First-principles data

Formula, Symmetry, System, Functional, Remark, Result, experiment
orthorhombic ZnRhMg, Imma, -, hybrid DFT (HSE06), -, density of states within about 0.2 eV of the Fermi level 0.278 states/eV per atom, -
pyrite-type MgSe2, Pa-3, -, M08-HX, -, theoretical smallest direct gap 4.970 eV, -
monoclinic ordered In0.25Al0.75As0.5Sb0.5, Cm, -, PET-MAD-S 1.6 (machine-learned potential), -, bulk modulus 56 GPa, -
orthorhombic AlYBa2O5, Imma, -, DFT (LDA), -, theoretical band gap 2.87 eV, -
orthorhombic TiMo2Si3, Amm2, under uniaxial strain of -1.5% in the [010] direction, hybrid DFT (HSE06), -, theoretical band gap 0.00 eV, -
rhombohedral ordered SnSi1.5Ge0.5C2, R3m, at p = 6 GPa, DFT (PBEsol), -, volume 13.8 Å³ per atom, -
orthorhombic NiIrW2, Pmm2, under uniaxial strain of +3% in the [100] direction, hybrid DFT (HSE06), -, lowest optical phonon at the zone centre (negative if imaginary) 82.18 cm⁻¹, -
K2TeBr4, I4/mmm, on the lattice of K2TeI4, hybrid DFT (HSE06), -, theoretical band gap 2.79 eV, -
wurtzite BP, -, (11-20)-plane biaxial strain: +2.25%, GFN1-xTB (tight binding), -, lowest optical phonon at the zone centre (negative if imaginary) 195.8 cm⁻¹, -
rhombohedral ordered Mg0.25Hg0.75S0.5Se0.5, R3m, -, DFT (PBEsol), without LO-TO splitting, top optical phonon 240 cm⁻¹, -
rhombohedral RbH, R3m, -, DFT (r2SCAN), without LO-TO splitting, top optical phonon 767 cm⁻¹, -
rhombohedral MgSc2O4, R3m, -, DFT (PBEsol), -, bulk modulus 150 GPa, -
orthorhombic SnS, Pnma, under uniaxial strain of +1% in the [001] direction, DFT (r2SCAN), -, volume 25.7 Å³ per atom, unstrained SnS (Pnma): volume 24.19 Å³/atom (diffraction)
tetragonal CuZr3, P4/mmm, -, HISS, -, volume 20.5 Å³ per atom, -
tetragonal Sn2C, I-4m2, -, hybrid DFT (HSE06), -, theoretical band gap 0.00 eV, -
orthorhombic ordered In0.8Ga0.2P0.8As0.2, Imm2, -, DFT (r2SCAN), -, hole mass (harmonic mean over directions) 0.165 m_e, -
MoP, P-6m2, +4.5% shear strain between [0001] and [11-20], HSE12s, -, theoretical band gap 0.00 eV, "unstrained MoP (P-6m2): band gap 0 eV (a metal, no gap)"
orthorhombic AlAgTa, Imma, -, DFT (r2SCAN), without LO-TO splitting, top optical phonon 475 cm⁻¹, -
monoclinic ordered BaSe0.2S0.6Te0.2, Cm, -, DFT (PBEsol), doubtful, mean electron mass 0.39 electron masses, -
LuInV2O8, I-4, -, BEEF-vdW, -, energy of formation -2.51 eV per atom, -
hexagonal RuB, P-6m2, -, DFT (r2SCAN), without LO-TO splitting, top optical phonon 545 cm⁻¹, -
Ca4BiTe2Br, I4/mmm, -, DFT (LDA), doubtful, mean electron mass 0.37 electron masses, -
rhombohedral CrInO2, R-3m, "ε_biax = +1.5% in the (11-20) plane, all other strains zero", optB88-vdW, -, density of states within about 0.2 eV of the Fermi level 0.289 states/eV per atom; mean Fermi velocity 2.325 10⁵ m/s; largest spin moment on one atom 2.811 μB, -
cubic Cu4AuHf, F-43m, -, r²SCAN+SOC, -, density of states within about 0.2 eV of the Fermi level 0.500 states/eV per atom, -
GaInO3 II, -, under uniaxial strain of -1.5% in the [11-20] direction, DFT (r2SCAN), -, volume 11.4 Å³ per atom, unstrained GaInO3 (P63/mmc): volume 11.42 Å³/atom (diffraction)
trigonal Ti2N, P-3m1, -, hybrid DFT (HSE06), -, density of states within about 0.2 eV of the Fermi level 0.701 states/eV per atom; mean Fermi velocity 3.084 10⁵ m/s, -
tetragonal Zn2PdY3, P4/mmm, -, PET-OMat-S (machine-learned potential), -, elastic constant C44 32.73 GPa; Poisson's ratio (Hill average) 0.295; longitudinal speed of sound in a polycrystal 4.180 km/s; transverse speed of sound in a polycrystal 2.253 km/s; elastic Debye temperature 265.5 K, -
CuAlSe2, P42/m, +2.25% biaxial strain in the (001) plane, DFT (PBEsol), -, volume 25.8 Å³ per atom, unstrained CuAlSe2 (I-42d): volume 21.54 Å³/atom (diffraction)
Pt2InF8, C2/m, -, r²SCAN+SOC, -, density of states within about 0.4 eV of the Fermi level 0.224 states/eV per atom, -
In2GaN2As, P3m1, +1.5% shear strain between [1-100] and [11-20], DFT (r2SCAN), -, density of states within about 0.2 eV of the Fermi level 0.079 states/eV per atom; energy relative to the unstrained cell 0.572 meV/atom; shear stress 0.750 GPa, -
trigonal ordered In0.375Ga0.625N, P3m1, -, DFT (PBEsol), -, theoretical band gap 0.34 eV, -
rhombohedral Sn3HfS5Se3, R3m, -, DFT (r2SCAN), -, energy of formation -0.73 eV per atom, -